Computed values

Q: What does DFT-PBEsol give for Cd5ZnSe2Te4 (space group P3m1) (remark: without LO-TO splitting)?
A: The highest zone-center phonon frequency is 192 cm⁻¹.

Q: What does r2SCAN-L give for InAlSi2 (space group P4/mmm, tetragonal)?
A: The formation energy is 0.42 eV per atom.

Q: What does DFT-PBEsol give for ScAg2Sb (space group P4/mmm, tetragonal)?
A: The lattice constant a is 4.083 Å, the lattice constant c is 4.659 Å, the density is 8.178 g/cm³ and the mean distance to the nearest neighbour is 2.887 Å.

Task: estimate the TPSS result for hcp Ru (space group P63/mmc) (+3% uniaxial strain along [0001]).
Answer: density of states within about 0.2 eV of the Fermi level 0.840 states/eV per atom and mean Fermi velocity 6.354 10⁵ m/s

Q: What does DFT-r2SCAN give for B2PAs (space group P-4m2) (+4.5% shear strain between [100] and [001])?
A: The energy relative to the unstrained cell is 13.99 meV/atom and the shear stress is 7.883 GPa.

Task: estimate the DFT-r2SCAN result for KLiGeF6 (space group P312).
Answer: lowest optical phonon at the zone centre (negative if imaginary) 91.27 cm⁻¹, mean electronic relative permittivity 1.854, long-wavelength refractive index (mean over directions) 1.362 and birefringence (extraordinary less ordinary index) -0.013

Task: estimate the DFT-HSE06 result for MgCdS2 (space group I41/amd, tetragonal).
Answer: formation energy -1.10 eV per atom

Q: What does CHGNet 0.3.0 (machine-learned potential) give for LaLuV2O8 (space group I-4m2, tetragonal)?
A: The lowest optical phonon at the zone centre (negative if imaginary) is 85.53 cm⁻¹.

Task: estimate the HSE12s result for CaNiC (space group P42/mmc) (on the lattice of CaNiN) (remark: without LO-TO splitting).
Answer: highest zone-center phonon frequency 897 cm⁻¹

Q: What does r2SCAN+rVV10 give for CaLaNi2As2 (space group P-3m1, trigonal)?
A: The volume is 19.7 Å³ per atom.

Task: estimate the DFT-PBEsol result for YZn2Ge2 (space group P-3m1, trigonal).
Answer: density of states within about 0.2 eV of the Fermi level 0.382 states/eV per atom, Drude plasma energy (mean over directions) 5.342 eV, Drude plasma energy (in the basal plane) 5.183 eV, Drude plasma energy (along c) 5.647 eV, resistivity times mean free path, ρλ (mean over directions) 13.69 10⁻¹⁶ Ω m² and resistivity times mean free path, ρλ (in the basal plane) 14.26 10⁻¹⁶ Ω m²

Task: estimate the PET-OMAD-S (machine-learned potential) result for PtBiTe (space group Pmn21, orthorhombic) (+0.8% uniaxial strain along [001]) (remark: without LO-TO splitting).
Answer: highest zone-center phonon frequency 159 cm⁻¹

Q: What does rev-vdW-DF2 give for CsSrIrH6 (space group F-43m, cubic) (remark: doubtful)?
A: The hole mass (harmonic mean over directions) is 8.479 m_e.

Q: What does LMBJ give for Ba2ScAsS3O3 (space group Fmm2)?
A: The mean electron effective mass is 0.69 electron masses.

Q: What does MS-B86bl give for potassium tetrachloropalladate (K2PdCl4) (space group P4/mmm, tetragonal)?
A: The volume is 33.1 Å³ per atom.
As measured, it has a volume of 28.77 Å³/atom (diffraction).

Task: estimate the DFT-r2SCAN result for ZrNbAlC (space group P63mc).
Answer: density of states within about 0.2 eV of the Fermi level 0.332 states/eV per atom

Q: What does SevenNet-0 (machine-learned potential) give for NbRh3Ga2 (space group P4/mmm)?
A: The formation energy is -0.64 eV per atom.

Q: What does r2SCAN+D3(BJ) give for Ga6N5As (space group P31m)?
A: The volume is 12.7 Å³ per atom.

Q: What does DFT (LDA) give for Cd2HgZnS4 (space group P-4m2)?
A: The formation energy is -0.60 eV per atom.

Q: What does DFT-PBEsol give for Pt3P2 (space group P-4m2, tetragonal)?
A: The density of states within about 0.2 eV of the Fermi level is 0.654 states/eV per atom, the Drude plasma energy (mean over directions) is 3.952 eV, the Drude plasma energy (in the basal plane) is 4.009 eV, the Drude plasma energy (along c) is 3.835 eV, the resistivity times mean free path, ρλ (mean over directions) is 14.27 10⁻¹⁶ Ω m² and the resistivity times mean free path, ρλ (in the basal plane) is 15.32 10⁻¹⁶ Ω m².

Task: estimate the TASK result for InGa4AlN6 (space group P3m1).
Answer: mean electron effective mass 0.23 electron masses

Q: What does DFT-PBEsol give for CsLi2BiBr6 (space group R-3, rhombohedral) (+1% biaxial strain in the (10-10) plane)?
A: The static dielectric constant is 9.0.

Task: estimate the DFT-PBEsol result for TaFeIr2 (space group I-4m2, tetragonal) (on the lattice of CrFeIr2).
Answer: lowest optical phonon at the zone centre (negative if imaginary) 159.0 cm⁻¹

Q: What does rev-vdW-DF2 give for BaTl2Se4 (space group Cccm)?
A: The lowest optical phonon at the zone centre (negative if imaginary) is 27.91 cm⁻¹.